Cu2MgSe2 [Pnnm] by DFT-r2SCAN => theoretical energy band gap 0.54 eV
CrCsH$_4$ [C2/m, No. 12] by DFT-HSE06 => theoretical energy band gap 2.63 eV
IrRuO$_4$ [I4$_1$md, No. 109] by DFT-HSE06 => theoretical energy band gap 0.50 eV
PtCeSb [F-43m, No. 216] by DFT-HSE06 => theoretical energy band gap 0.90 eV
Rb$_2$Cs$_2$OCl$_2$ [I4/mmm, No. 139] by DFT-HSE06 => theoretical energy band gap 2.08 eV
CsAmCl3 [P4/mbm] by DFT-HSE06 => theoretical energy band gap 2.15 eV
Cs2BiWO4(PO4) [Ibca] by DFT-HSE06 => theoretical energy band gap 5.26 eV
Al$_2$BeSiN$_4$ [I-42m, No. 121] by GW (G0W0@r2SCAN) => theoretical energy band gap 5.51 eV
NaW$_2$O$_9$As [P2$_1$2$_1$2$_1$, No. 19] by DFT-HSE06 => theoretical energy band gap 3.24 eV
NaYGeCl6 [P-31c] by r2SCAN+rVV10 => theoretical energy band gap 4.53 eV
Ag3SeF8 [C222] by DFT-HSE06 => theoretical energy band gap 0.00 eV
Cd$_3$Te$_2$S [P3m1, No. 156] by DFT-HSE06 => theoretical energy band gap 0.99 eV
FeMn$_2$Nb$_3$ [P4/mmm, No. 123] by DFT-r2SCAN => theoretical energy band gap 0.00 eV
Ga$_3$Ru$_2$ [I4/mmm, No. 139] by DFT-r2SCAN => theoretical energy band gap 0.00 eV
Pu$_2$Sr$_3$BaN$_6$ [C2/m, No. 12] by DFT-HSE06 => theoretical energy band gap 1.53 eV
C$_{12}$H$_{10}$N$_2$PtS$_2$ [C2/c, No. 15] by r2SCAN+rVV10 => theoretical energy band gap 1.04 eV
ReHg$_3$F$_6$ [C2/m, No. 12] by DFT-HSE06 => theoretical energy band gap 0.00 eV
Ca$_3$SbO$_6$ [R-3, No. 148] by DFT-r2SCAN => theoretical energy band gap 0.00 eV
Sc$_2$O [P-3m1, No. 164] by DFT-r2SCAN => theoretical energy band gap 0.00 eV
Nb$_2$TaC$_2$ [R-3m, No. 166] by DFT-r2SCAN => theoretical energy band gap 0.00 eV
ThNaCsCl$_6$ [P-31c, No. 163] by DFT-HSE06 => theoretical energy band gap 6.80 eV
PbBi6Te10 [R-3m] by DFT-HSE06 => theoretical energy band gap 0.84 eV
PaPb$_2$Cl$_8$ [C2/m, No. 12] by DFT-HSE06 => theoretical energy band gap 2.95 eV
Tl$_2$RbCs$_3$F$_6$ [C2/m, No. 12] by DFT-HSE06 => theoretical energy band gap 5.11 eV
LaWN$_3$ (lanthanum tungsten nitride) [Ama2, No. 40] by DFT-HSE06 => theoretical energy band gap 2.32 eV; vs observed: LaWN3 (R3c): band gap = 1.2 eV (powder)
TcAgKBr$_6$ [P-31c, No. 163] by DFT-HSE06 => theoretical energy band gap 2.21 eV
BaMgSnSb2 [Cmc21] by DFT-HSE06 => theoretical energy band gap 0.00 eV
AlInCu$_2$Te$_4$ [I-42m, No. 121] by DFT-HSE06 => theoretical energy band gap 1.19 eV
TmTl$_3$Sb$_2$Se$_6$ [C2/m, No. 12] by r2SCAN+rVV10 (remark: 4f levels left out) => theoretical energy band gap 0.83 eV
Fe$_{15}$Si [Pm-3m, No. 221] by DFT-r2SCAN => theoretical energy band gap 0.00 eV
acetic acid (C$_2$H$_4$O$_2$) [Pna2$_1$, No. 33] by DFT-HSE06 => theoretical energy band gap 7.08 eV
double perovskite TiNiLa$_2$O$_6$ by DFT-HSE06 => theoretical energy band gap 4.55 eV